First-principles data

Q: What does rev-vdW-DF2+U give for OSc2Ti (space group P6_3/mmc) ((0001) plane strained biaxially by +2%, remaining dimensions unchanged)?
A: The mean density of states in a window of roughly ±0.2 eV centred on EF is 0.812 states/eV per atom.

Q: What does B3PW91 give for C4F4N4SSe3Sn4 (space group Pm) ((001) biaxial strain, ε = -1.5%)?
A: The calculated band gap is 3.74 eV.

Q: What does PBEsol give for CrF6Li2Na (space group R-3) (remark: doubtful)?
A: The conduction-band effective mass is 7.70 m₀.

Q: What does HSE06 give for Mo3S8V (space group P6_3/mmc)?
A: The mean density of states in a window of roughly ±0.4 eV centred on EF is 0.245 states/eV per atom.

Q: What does HSE06 give for CrO6Sr2Ta (space group P4/mbm) (remark: not the ground state)?
A: The calculated band gap is 2.00 eV.

Q: What does HSE06 give for HgPbSn2Te4 (space group Cmmm)?
A: The mean density of states in a window of roughly ±0.2 eV centred on EF is 0.118 states/eV per atom.

Q: What does PBEsol give for Ge6Pt6Ti (space group P6/mmm)?
A: The total magnetic moment per atom is 0.06 μB per atom.

Task: estimate the MS-PBEl result for BiLa6Se8 (space group Fm-3m).
Answer: mean density of states in a window of roughly ±0.4 eV centred on EF 0.533 states/eV per atom

Task: estimate the HSE06 result for Al3As3InP (space group Amm2) ([100], [001] shear strain component = +1.5%).
Answer: calculated band gap 1.73 eV

Q: What does MS-B86bl give for SnTe (space group I4/mmm)?
A: The mean atomic volume is 33.1 Å³/atom.
In experiments on SnTe (Fm-3m), the volume is 31.45 Å³/atom (diffraction).

Task: estimate the WC result for layered CrLiO2 (uniaxial strain ∥ [0001]: +1.6%) (remark: not the ground state).
Answer: largest local magnetic moment (spin contribution) 2.600 Bohr magnetons
In experiments on unstrained CrLiO2 (R-3m), the ordered moment is 2.68 μB (for Cr, neutron diffraction).

Q: What does EAM (force field) give for Co2Fe7 (space group P-3m1)?
A: The mean atomic volume is 11.6 Å³/atom.